First-principles data

Crystal & Symmetry & System & Theory & Remark & Result & lab value \\
\hline
BaPb$_2$F$_5$I (100) & P4/nmm, no. 129 & 9.0 Å thick film & HISS & - & VBM depth below vacuum 7.23 eV & - \\
TaWV$_2$S$_8$ & Pmm2, no. 25 & point defect $\mathrm{Fe_{V}}$ (site 1 of 2), substitution level 1/4 & PBEsol+DMFT & - & largest paramagnetic-state d-shell local moment at long times 0.600 Bohr magnetons; highest instantaneous on-site magnetic moment of the d electrons 1.847 Bohr magnetons & - \\
KInSe & Cmcm, no. 63 & - & PBEsol & - & lowest ω$_{opt}$(Γ) (< 0 if imaginary) 50.31 1/cm & - \\
CoPt$_2$Cu$_4$ & P1, no. 1 & - & PBEsol & - & mean separation ⟨d⟩ between cobalt and its 12 closest neighbors 2.590 Å & - \\
Ti2Fe3Sb2 & R3m & (11-20) surface, 8.3 Å film & HSE06 & - & calculated E$_g$ 0.46 eV & - \\
Zr$_2$TiMo$_3$N$_6$ & P312, no. 149 & point defect $\mathrm{Zr_{Mo}}$[0] (site 3 of 3), 36 atoms per supercell, pure elements as reference & PBEsol & - & formation enthalpy -0.94 eV & - \\
Ba3In2O4S2 & I4/mmm & (101) surface, 4.2 Å film & HISS & - & calculated E$_g$ 2.54 eV & - \\
NbNiSi (100) & P4/nmm, no. 129 & 5.3 Å thick film & r2SCAN+rVV10 & - & surface energy γ 3.11 J m⁻² & - \\
Y3Fe2B2N3 & I4/mmm & (100) surface, 3.4 Å film & optB86b-vdW+SOC & - & total magnetic moment per atom 0.39 μB/atom & - \\
NiV2Se6 & C2/m & S substituting for Se (site 2 of 3), 1 in 18 & r2SCAN+SOC & doubtful: it includes the strain energy of another functional's geometry & substitutional energy -0.32 eV & - \\
In$_3$Al$_2$PSb$_4$ & R3m, no. 160 & point defect $\mathrm{Ge_{Sb}}$ (site 2 of 4), substitution level 1/16 & HSE06 & - & substitutional energy 0.94 eV & - \\
Sc$_4$GeSe$_3$ & I4/mmm, no. 139 & point defect $\mathrm{N_{i}}$[0], 32 atoms per supercell & mBEEF & - & electronic density of states near the Fermi level (within about 0.4 eV) 0.364 states/eV per atom & - \\
CdZn$_2$Se$_2$Te (11-20) & P3m1, no. 156 & 8.4 Å thick film & rev-vdW-DF2 & doubtful: it includes the strain energy of another functional's geometry & surface energy γ 0.37 J m⁻² & - \\
CsTl$_2$NbTe$_4$ (001) & I-42m, no. 121 & 18.0 Å thick film & MGGAC & - & E$_{vac}$ − E$_{CBM}$ 3.69 eV & - \\
ScNaV$_2$O$_7$ & C2, no. 5 & - & DSH & - & calculated E$_g$ 6.31 eV & - \\
CuSiO$_3$ (copper metasilicate) & Pmma, no. 51 & point defect $\mathrm{Ge_{O}}$ (2-fold site), substitution level 1/24 & PBEsol & not the ground state & calculated widest DOS gap near the Fermi level E$_F$ 0.496 eV; calculated electronic gap between occupied and empty levels 0.496 eV & undoped CuSiO3 (dehydrated dioptase, R-3): band gap 3.52 eV (powder, 300 K, UV-VIS reflectance) \\
UFeSi & Pnma & - & r2SCAN & - & unit-cell parameter a 7.259 Å; lattice parameter b 3.855 Å; lattice parameter c 6.443 Å; density 11.86 g/cm^3; ⟨d$_{NN}$⟩ 2.456 Å; minimum interatomic distance 2.324 Å & a = 6.996, b = 4.06, c = 6.856 Å (diffraction, on the paper's own axes) \\
Fe$_3$CoSi$_4$ & R3, no. 146 & point defect $\mathrm{Cu_{Fe}}$, substitution level 1/12 & PBEsol & - & substitutional energy 0.96 eV & - \\
Ag$_2$GeSiS$_4$ (010) & Pmn2$_1$, no. 31 & 12.8 Å thick film & PBEsol & - & calculated minimum vertical band gap 1.793 eV & - \\
MnS2 & P-3m1 & sheet, 2 layers & HSE06 & - & maximum site-projected spin moment 3.431 Bohr magnetons & - \\
Ti$_6$In$_2$N & P-3m1, no. 164 & point defect $\mathrm{V_{In}}$[0], 27 atoms per supercell, pure elements as reference & PBEsol & - & formation enthalpy 3.91 eV & - \\
Bi$_3$InS$_6$ & Cmc2$_1$, no. 36 & point defect $\mathrm{Bi_{In}}$[0], 40 atoms per supercell, pure elements as reference & r2SCAN & - & formation enthalpy 1.46 eV & - \\
La$_3$Cu$_4$Al$_4$ & I-42m, no. 121 & point defect $\mathrm{Ag_{Cu}}$, substitution level 1/12 & r2SCAN & - & electronic density of states near the Fermi level (within about 0.4 eV) 0.531 states/eV per atom & - \\
VH4O2Cl2 & C2/m & Br substituting for Cl, 1 in 10 & r2SCAN & not the ground state & total spin moment per cell 15 Bohr magnetons; maximum site-projected spin moment 2.412 Bohr magnetons & - \\